When GdCd3 in P63/mmc is calculated with MACE-MPA-0 (machine-learned potential), the cell volume per atom is 24.6 A^3/atom.
We ran DFT (PBEsol) on PbS2 in Pnnm, #58 and found that its cell volume per atom is 27.3 A^3/atom.
We ran DFT (PBEsol) on ZnIn2Se4 in P-42m, #111 and found that its cell volume per atom is 26.6 A^3/atom. Experiment gives ZnIn2Se4 (I-4) a volume of 26.60 Å³/atom (diffraction).
We ran non-SCC DFTB (tight binding) on Si5C3 in P3m1, #156 and found that its cell volume per atom is 14.6 A^3/atom.
When Mg2ZnSnSe4 in I-42m, #121 is calculated with SCAN+rVV10, the cell volume per atom is 27.4 A^3/atom.
When ZnAl3 in C2/m, #12 is calculated with r2SCAN meta-GGA, the cell volume per atom is 15.6 A^3/atom.
We ran PET-OMAD-S (machine-learned potential) on TiRh2Al3 in P4/mmm, #123 and found that its cell volume per atom is 14.1 A^3/atom.
We ran MACE-MPA-0 (machine-learned potential) on ScCr2Te4 in C2/m, #12 and found that its cell volume per atom is 26.7 A^3/atom.
We ran r2SCAN meta-GGA on Bi2O2Se in C2/c, #15 and found that its cell volume per atom is 20.2 A^3/atom. Experiment gives Bi2O2Se (I4/mmm) a volume of 18.49 Å³/atom (diffraction).
When SrAg2Zn in R3m, #160 is calculated with SevenNet-l3i5 (machine-learned potential), the cell volume per atom is 24.8 A^3/atom.
We ran r2SCAN meta-GGA on Cs2BaHg2S4 in C2/m, #12 and found that its cell volume per atom is 32.5 A^3/atom.
We ran HSE06 hybrid DFT on GaAl2Sb3 in Cc and found that its cell volume per atom is 29.2 A^3/atom.
We ran DFT (PBEsol) on Mg3PtPd in Cmcm, #63 and found that its cell volume per atom is 16.5 A^3/atom.
We ran HSE03 on ScZn2 in P63/mmc, #194 and found that its cell volume per atom is 17.2 A^3/atom.
When V2FeNiSn2 in I-42d, #122 is calculated with r2SCAN meta-GGA, the cell volume per atom is 16.1 A^3/atom.
When Ti4PdAu in P4/mmm, #123 is calculated with rMS-RPBEl, the cell volume per atom is 16.6 A^3/atom.